First-principles data

compound, space group, case, theory, remark, result, experiment
antimony arsenide, R3m, -, HSEsol, -, calculated energy gap 0.0 eV, "band gap 0 eV (metallic, no gap)"
SiGe3, P3m1, +3% biaxial strain in the (0001) plane, B3LYP, "doubtful: the step to a band edge, which was taken from another method's bands, may not hold here", calculated energy gap 0.2 eV, -
Li2N2S3O3, C2, -1% uniaxial strain along [100], DFT (LDA), -, lattice parameter a 9.116 Å; b-axis lattice constant 5.125 Å; c lattice constant 6.196 Å; crystallographic density Dx 2.472 g/cc; ⟨dNN⟩ 1.530 Å; shortest Li nearest-neighbour distance 1.992 Å, -
bismuth-V, -, -, DFT (PBE), -, compression modulus 52 GPa, "Bi (I, R-3m): bulk modulus 31.5 GPa"
Li2AuGa, F-43m, -, optB88-vdW, -, "near-Fermi-level density of states (DOS, window half-width ≈ 0.2 eV) 0.301 states/eV per atom; mean carrier speed at the Fermi energy 10.21 10⁵ m/s", -
Ba2SrCr2O7, I4/mmm, -, PBE+U, -, lattice parameter a 3.980 Å; c lattice constant 20.85 Å, -
BaCaTiNbO6, P4mm, at 15 GPa, AM05, -, density of states at the Fermi level 0.189 states/eV per atom, -
CuTiO2, R-3m, -, CHGNet 0.3.0 (machine-learned potential), without LO-TO splitting, highest phonon wavenumber at q = 0 (without LO–TO splitting) 504 1/cm, -
NbSnReWS8, Pmm2, -, DFT (LDA), -, atomic volume 18 Å^3/atom, -
beta-Si3N4, P63/m, +1.5% uniaxial strain along [0001], non-SCC DFTB (tight binding), -, strain energy 3.827 meV/atom; uniaxial normal stress (compression negative) 7.735 GPa, -
Zn8S7Te, P3m1, +2.4% uniaxial strain along [11-20], Stillinger-Weber (force field), -, atomic volume 21 Å^3/atom, -
MgZnO2, Pmmn, "+2% biaxial strain in the (010) plane, other dimensions held", DFT (PBEsol), -, lowest optical phonon frequency at Γ (imaginary shown as negative) 114.3 1/cm; average electronic part of the relative permittivity 4.213, -
Hf3Cu4As2, P-62m, -, DFT (LDA), -, "near-Fermi-level density of states (DOS, window half-width ≈ 0.2 eV) 0.367 states/eV per atom", -
GeSc2Se2Te2, R3m, -, DFT (LDA), doubtful, "near-Fermi-level density of states (DOS, window half-width ≈ 0.2 eV) 0.188 states/eV per atom", -
L12 Pt3Zn, Pm-3m, -, CHGNet 0.3.0 (machine-learned potential), -, lowest optical phonon frequency at Γ (imaginary shown as negative) 65.18 1/cm, -
LiCaN, Pnma, -2% biaxial strain in the (001) plane, vdW-DF, -, calculated energy gap 1.5 eV, -
Cu2ScGaO4, P-3m1, -, DFT (PBEsol), -, calculated smallest direct gap 1.325 eV, -
cubic sodium tantalate, Pm-3m, +3% uniaxial strain along [001], SevenNet-0+D3(BJ) (machine-learned potential), -, strain energy 13.15 meV/atom; uniaxial normal stress (compression negative) 10.84 GPa, -
Ni2GeSi, Pmn21, +1% biaxial strain in the (010) plane, DFT (PBEsol), -, "near-Fermi-level density of states (DOS, window half-width ≈ 0.2 eV) 0.272 states/eV per atom; strain energy 2.021 meV/atom; average in-plane stress (tensile positive) 2.467 GPa", -
KYSn2O6, Amm2, at 5 GPa, HSE06@PBE, -, calculated smallest direct gap 4.401 eV, -
SnSi7Ge8, P-4m2, -, DFT (PBE), -, electron band mass 0.30 m_e, -
ZrSnS3Se, P3m1, -0.75% biaxial strain in the (0001) plane, r2SCAN+rVV10, -, electron band mass 0.54 m_e, -
rocksalt zirconium nitride, Fm-3m, "+2.4% biaxial strain in the (001) plane, other dimensions held", PET-MAD-S 1.6 (machine-learned potential), -, strain energy 22.54 meV/atom; average in-plane stress (tensile positive) 11.79 GPa, -
In2GaAlO6, P-6m2, +3% uniaxial strain along [11-20], DFT (LDA), -, lattice parameter a 3.254 Å; c lattice constant 11.76 Å; crystallographic density Dx 6.371 g/cc; ⟨dNN⟩ 1.938 Å; shortest O nearest-neighbour distance 1.849 Å; longest O bond length in the first coordination shell 2.177 Å, -
VCo2Ge, Fm-3m, -, SevenNet-0 (machine-learned potential), without LO-TO splitting, highest phonon wavenumber at q = 0 (without LO–TO splitting) 204 1/cm, -
KEuHfWO6, F-43m, -, hybrid DFT (HSE06), -, magnetic moment 0.6 μB/atom, -
Ni2SeTe, P-3m1, -, DFT (PBEsol), doubtful: it includes the strain energy of another functional's geometry, ΔEf -0.2 eV per atom, -
Au3CuSn4, P2/m, -, DFT (LDA), -, "near-Fermi-level density of states (DOS, window half-width ≈ 0.2 eV) 0.323 states/eV per atom", -
SnSSe, Cm, -, revPBE, -, calculated smallest direct gap 0.537 eV, -
trigonal selenium, -, "+2% biaxial strain in the (0001) plane, other dimensions held", PBE+D3(BJ), -, strain energy 2.235 meV/atom; average in-plane stress (tensile positive) 0.763 GPa, -
MnNi2Si, Pm-3m, -, DFT (PBEsol), not the ground state, crystallographic density Dx 7.381 g/cc; ⟨dNN⟩ 2.383 Å; lattice parameter a 5.650 Å, -
ScTaO4, P-4m2, -, r2SCAN+D3(BJ), -, lowest optical phonon frequency at Γ (imaginary shown as negative) -135.3 1/cm, -